Q: What does DFT-r2SCAN give for TiGeO$_4$ (I-4m2) (under biaxial strain of -3.6% in the (110) plane)?
A: The static k value is 17.

Task: estimate the r2SCAN+D3(BJ) result for In$_2$Al$_2$GaP$_4$As (Imm2).
Answer: static k value 11

Q: What does DFT-r2SCAN give for Ca$_3$MgO$_4$ (Cmmm) (-1.6% [001] uniaxial strain)?
A: The static k value is 17.
Experimentally, Ca3MgO4 (alloy, Fm-3m) has a static permittivity of 10 (film, 15 nm, capacitance-voltage).

Q: What does DFT-PBEsol give for InScGe$_2$O$_7$ (C2) (cell parameters taken from YScGe$_2$O$_7$)?
A: The static k value is 14.

Q: What does DFT-PBEsol give for YSF (Pnma) (-1% biaxial strain in the (001) plane)?
A: The static k value is 12.

Task: estimate the DFT-PBEsol result for BeCd$_4$Se$_5$ (I-4) (remark: doubtful).
Answer: static k value 11

Q: What does DFT-r2SCAN give for Sr$_4$Bi$_2$O (I4mm)?
A: The static k value is 20.

Task: estimate the DFT-PBEsol result for Ag$_2$TlBiCl$_6$ (R3) (under biaxial strain of +2% in the (0001) plane).
Answer: static k value 15

Q: What does DFT-r2SCAN give for Sr2ScNbO6 (C2/m) (+1.2% shear strain between [001] and [010])?
A: The static k value is 40.

Task: estimate the DFT-PBEsol result for LiLu$_2$TaO$_6$ (P2$_1$/c).
Answer: static k value 34

Task: estimate the DFT-PBEsol result for Hf$_3$PbO$_8$ (Immm) (under biaxial strain of -2% in the (001) plane).
Answer: static k value 25

Q: What does DFT-PBEsol give for K3HCl2 (P-3m1)?
A: The static k value is 6.

Task: estimate the DFT-PBEsol result for BeZnTeSe (Cc).
Answer: static k value 10

Q: What does DFT-PBEsol give for Li$_2$H$_4$O$_2$BrI (Pmm2) (remark: doubtful: two programs disagree under PBEsol)?
A: The static k value is 12.

Q: What does DFT-r2SCAN give for SrInClBr$_2$ (P2$_1$/m) (under biaxial strain of +1.2% in the (001) plane)?
A: The static k value is 11.

Task: estimate the DFT-PBEsol result for Sr$_3$NF$_3$ (Pm-3m) (remark: doubtful).
Answer: static k value 15